We ran PBE+D3(BJ) on CaBiS2F [P4/nmm] and found that its volume per atom is 21.2 Å³/atom. We ran DFT (PBE) on a sheet of AlFeP2S6 and found that its E_vac − E_CBM is 4.17 eV. When AuAg3In [R3m] (-0.75% biaxial strain in the (0001) plane) is calculated with r2SCAN meta-GGA, the average in-plane stress (tensile positive) is -0.842 GPa. We ran WC on ordered MnS0.5Te0.5 [R-3m] (uniaxial strain ε = +2.4% along [0001]) and found that its mean carrier speed at the Fermi energy is 2.069 10⁵ m/s and its largest local spin magnetic moment μ_spin is 3.724 Bohr magnetons. When ordered Ge0.375Si0.625 [Cm] (uniaxial strain ε = +1% along [100]) is calculated with DFT (PBEsol), the conduction-band effective mass is 0.27 m₀. When LiGaSiO4 [C2/m] is calculated with DFT-LDA, the conduction-band effective mass is 0.42 m₀. We ran HSE03 on CuPt-ordered InP0.5As0.5 and found that its calculated smallest direct gap is 0.682 eV. When ordered In0.6Ga0.4N [Cm] is calculated with DFT-LDA (remark: doubtful: the gap is so narrow that the bands may be inverted), the reciprocal of the direction-averaged inverse hole effective mass is 0.113 m₀. We ran DFT (PBEsol) on InGaPSb [Pmm2] (-0.8% biaxial strain in the (010) plane) (remark: without LO-TO splitting) and found that its highest phonon wavenumber at q = 0 (without LO–TO splitting) is 303 cm-1. We ran DFT (PBE) on ordered CsBa1.5Sr1.5 [R3m] (uniaxial strain ε = +2% along [0001]) and found that its volume per atom is 68.1 Å³/atom. When W3GeSi5 [Fmm2] (at 4 GPa) is calculated with DFT (PBE) (remark: doubtful), the DOS near EF (about ±0.2 eV) is 0.101 states/eV per atom. When Cu3O4 [Fd-3m] is calculated with AM05, the DOS near EF (about ±0.4 eV) is 1.002 states/eV per atom and the largest local spin magnetic moment μ_spin is 0.001 Bohr magnetons. When TiTa [Cmmm] (uniaxial strain ε = -0.8% along [100]) is calculated with revPBE, the electronic DOS g(EF) is 1.848 states/eV per atom, the mean carrier speed at the Fermi energy is 3.463 10⁵ m/s, the energy difference ΔE with respect to the unstrained lattice is 0.223 meV/atom and the axial stress under uniaxial loading (tensile positive) is -0.568 GPa. When HgAgO [F-43m] is calculated with DFT (PBEsol), the volume per atom is 16.3 Å³/atom. We ran DFT (PBE) on Zr2Ni2ZnGe [Amm2] and found that its DOS near EF (about ±0.4 eV) is 0.979 states/eV per atom, its DOS spin polarization near EF is 8.31 % and its largest local spin magnetic moment μ_spin is 0.327 Bohr magnetons. We ran HSE06 hybrid DFT on zinc blende CuCl [F-43m] ((110) biaxial strain, ε∥ = +1.5%, ε⊥ = 0) and found that its calculated energy gap is 2.30 eV. Measurements on unstrained CuCl (sphalerite, F-43m) find a band gap of 3.4 eV (4.2 K, direct). We ran SevenNet-l3i5 (machine-learned potential) on CuSnO2 [P4mm] (remark: doubtful: it includes the strain energy of another functional's geometry) and found that its ΔEf is -0.85 eV/atom. When ordered Sn0.25Ge0.5Si0.25O2 [P3m1] is calculated with DFT-LDA (remark: doubtful: it includes the strain energy of another functional's geometry), the ΔEf is -1.94 eV/atom. We ran GLLB-SC on Na2PdC2 [P-3m1] (+1.2% biaxial strain in the (0001) plane) and found that its conduction-band effective mass is 0.31 m₀. When CoNi [Fd-3m] is calculated with MACE-MPA-0 (machine-learned potential), the volume per atom is 11.0 Å³/atom. We ran PBE+D4 on Sr4Bi3 [I-43d] and found that its calculated energy gap is 0.00 eV. We ran PET-OMat-S (machine-learned potential) on BiRuLa2O6 [R3] (external pressure of 5 GPa) and found that its volume per atom is 14.2 Å³/atom. When K4CdP2 [R-3m] is calculated with DFT (PBE), the mass density is 2.127 g/cm³, the mean nearest-neighbour distance is 2.937 Å, the lattice constant a is 5.723 Å and the mean bond length between the Cd site and its 2 nearest neighbours is 2.422 Å. Measurements on it find a = 5.681 Å (single crystal, single-crystal X-ray diffraction). When Ba2TiSnO6 [Pmm2] (uniaxial strain ε = +0.8% along [001]) is calculated with DFT (PBE), the volume per atom is 14.1 Å³/atom. We ran DFT (PBEsol) on ReAl6 [Cmcm] and found that its volume per atom is 16.1 Å³/atom. We ran TPSS on Ga5P2As2Sb [I-4m2] (+3.6% biaxial strain in the (001) plane) and found that its conduction-band effective mass is 0.05 m₀. We ran DFT (PBEsol) on CrN [P6_3/mmc] and found that its frequency of the lowest Γ-point optical mode (negative values denote imaginary frequencies) is 200.1 cm-1. We ran PET-OMat-S (machine-learned potential) on MoN [P6_3/mmc] and found that its bulk modulus B is 356 GPa. Experiment gives MoN (hexagonal delta, P63mc) a bulk modulus of 335 GPa (powder, synchrotron XRD in diamond-anvil cell). We ran DFT (PBEsol) on ordered Mg0.5Cd0.5Se [P6_3mc] (in the MgZnSe2 lattice) and found that its calculated smallest direct gap is 1.421 eV. When TaNb2C3 [Amm2] (on the lattice of TaNb2N3) is calculated with r2SCAN meta-GGA, the DOS near EF (about ±0.2 eV) is 0.685 states/eV per atom. When Sn6Ge3Si [R3m] is calculated with DFT (PBE), the lattice constant a is 4.433 Å, the unit-cell edge length c is 54.76 Å, the mass density is 5.122 g/cm³, the mean nearest-neighbour distance is 2.683 Å, the shortest Sn–neighbor distance in the first coordination shell is 2.622 Å and the longest Sn–neighbour distance in the first coordination sphere is 2.872 Å. We ran DFT (PBE) on Sr2RuNbO6 [I4/m] and found that its volume per atom is 12.8 Å³/atom.